Simulation summary

As measured, unstrained SbI3 (R-3) has a band gap of 2.3 eV. With GLLB-SC, we obtain for SbI3 (P63) (-3.6% uniaxial strain along [11-20]) a calculated lowest direct band-gap energy E_dir of 2.807 eV. With optB88-vdW, we obtain for MoAs2 (Pa-3) a near-Fermi-level density of states (DOS, window half-width ≈ 0.4 eV) of 0.873 states/eV per atom, a spin polarization near the Fermi level of 24.33 % and a highest spin moment of any atom of 1.753 μB. Calculations on MgSnO₂ (P4mm, No. 99) with DFT-LDA (remark: doubtful: it includes the strain energy of another functional's geometry) yield an E_f of -2.00 eV per atom. Calculations on CoRhAl₂ (Imm2, No. 44) (on the lattice of CoNiAl2) with GGA-PBE yield an average nearest-neighbour interatomic distance of 2.447 Å and a first-shell ⟨d⟩ at the Rh site of 2.587 Å. With GGA-PBEsol, we obtain for Sc₂In₃AlN₆ (Pmm2, No. 25) (at 4 GPa) an electron effective mass m* of 0.15 m_0. With SCAN, we obtain for ordered Ba₀.₅Sr₀.₅ZrO₃ (P4/mmm, No. 123) an electron effective mass m* of 0.51 m_0. With PET-OMAD-S (machine-learned potential), we obtain for Si₂CGe (P3m1, No. 156) (+0.5% biaxial strain in the (0001) plane) a cell volume per atom of 15.1 Å^3/atom. Calculations on Ge₂BiSbSe₅ (R3m, No. 160) with rVV10 yield an E_f of -0.27 eV per atom. With MACE-MPA-0 (machine-learned potential), we obtain for Ba₂ZnMoO₆ (Fm3̄m, No. 225) (-2.25% biaxial strain in the (001) plane, other dimensions held) a strain energy per atom of 11.73 meV/atom and an average in-plane stress (tensile positive) of -6.529 GPa. Calculations on AgBiOTe (P4/nmm, No. 129) with GGA-PBEsol yield an a of 4.065 Å, a c lattice constant of 9.960 Å, a crystallographic density D_x of 9.290 g cm⁻³, an average nearest-neighbour interatomic distance of 2.615 Å, a minimum distance from O to its nearest neighbors of 2.364 Å and a longest O bond length in the first coordination shell of 2.364 Å. In experiments on ZrN (Fm-3m) at ambient pressure, the volume is 11.99 Å³/atom (diffraction). Calculations on rocksalt zirconium nitride (at 10 GPa) with GGA-PBE yield a cell volume per atom of 11.7 Å^3/atom. Calculations on ordered WS₀.₅Se₁.₅ (Pmn2₁, No. 31) (+1.8% shear strain between [100] and [010]) with HSE06@PBE (remark: doubtful: the k-points may have missed a band edge, or a crossing of bands) yield a calculated energy band gap of 1.43 eV. With WC, we obtain for Mg2AgCd (Fm-3m) (at 8 GPa) a cell volume per atom of 17.2 Å^3/atom. Calculations on a two-dimensional crystal of BiSb₃Se₆ (+2.25% biaxial strain in its plane) with GGA-PBEsol yield a calculated energy band gap of 0.32 eV. Calculations on ordered Si₂.₅Ge₀.₅C₂ (R3m, No. 160) with GGA-PBEsol yield an a of 3.051 Å, a c lattice constant of 44.47 Å, a crystallographic density D_x of 3.628 g cm⁻³ and an average nearest-neighbour interatomic distance of 1.938 Å. Calculations on Sc₅AlN₆ (C2/m, No. 12) (+1% uniaxial strain along [100]) with MACE-MPA-0 (machine-learned potential) yield a cell volume per atom of 11.1 Å^3/atom.